DFT results

crystal	space group	case	theory	remark	result	measured
LiErRh2	Fm-3m	compare: mixture	GGA-PBE	4f levels left out	Eg (PBE) 0.00 eV	-
KLiGeF6	P63mc	-	HSEsol	-	ΔHf -2.87 eV atom⁻¹	-
LaPtI	No. 62	-	GGA-PBE	-	net spin moment 0.00 μB per atom	-
Li7Ca4Bi5	No. 82	-	r2SCAN meta-GGA	-	theoretical band-gap energy 1.53 eV	-
Sr10Mn7Re8O44	No. 148	-	r2SCAN+U	the magnetic order is undecided	largest local moment 4.21 μ_B; magnetization 0.16 T; absolute value of the spin polarization at EF 98 %; min(E_non-FM) − EFM -13 meV per magnetic atom	-
Fe2O(AsO4)	No. 15	-	r2SCAN+U	-	largest altermagnetic splitting between spin-up and spin-down bands 0.42 eV; average altermagnetic spin splitting 0.088 eV	-
Rb2FeCrBr6	No. 9	-	r2SCAN+U+rVV10	-	atomic volume 29.7 Å3/atom	-
Hf6FeAl2	No. 189	-	r2SCAN meta-GGA	-	atomic volume 19.5 Å3/atom	-
Sr3Al2Si2	No. 71	-	GGA-PBE	-	ΔHf -0.41 eV atom⁻¹	-
W4IrB4	No. 12	-	r2SCAN meta-GGA	-	rigidity modulus 173 GPa; Young's modulus 445 GPa	-
Mg3MnS4	Cmmm	-	r2SCAN meta-GGA	-	atomic volume 17.6 Å3/atom	-
LuBi2O4I	P4/mmm	-	optB86b-vdW	-	atomic volume 18.1 Å3/atom	volume 17.89 Å³/atom (diffraction)
Li3SBr	R3c	-	r2SCAN meta-GGA	-	net spin moment 0.00 μB per atom	-
PbLuAuSe3	No. 63	-	rev-vdW-DF2	-	crystal density 9.31 g/cm^3; formation energy ΔEcp relative to the most competing phases 69 meV atom⁻¹	-
RbTaF6 (rubidium hexafluorotantalate)	No. 225	-	an optimally tuned hybrid with spin-orbit coupling	-	theoretical band-gap energy 12.82 eV	-
RbTbZn2S4	No. 164	-	r2SCAN+rVV10	-	atomic volume 23.2 Å3/atom	-
TiNbSi	No. 189	-	GGA-PBE	-	ΔHf -0.68 eV atom⁻¹	-
TbBO3 (terbium orthoborate)	No. 167	-	r2SCAN meta-GGA	-	atomic volume 12.0 Å3/atom	-
CsZr2Se4	No. 10	-	r2SCAN+rVV10	-	ΔHf -1.64 eV atom⁻¹	-
LiIn5Se8	No. 111	-	r2SCAN meta-GGA	-	net spin moment 0.00 μB per atom	-
K2O2 (potassium peroxide)	No. 142	-	GGA-PBE	-	atomic volume 20.0 Å3/atom	K2O2 (Cmce): volume 19.10 Å³/atom (diffraction)
AgMnO2	No. 12	-	r2SCAN+U	-	largest local moment 3.35 μ_B; magnetization 0.00 T; min(E_non-FM) − EFM -30.9 meV per magnetic atom	-
CaCuAs2	No. 129	-	r2SCAN meta-GGA	-	ΔHf -0.66 eV atom⁻¹	-
Sr7Mn2O10	No. 166	-	r2SCAN meta-GGA	-	ΔHf -2.74 eV atom⁻¹	-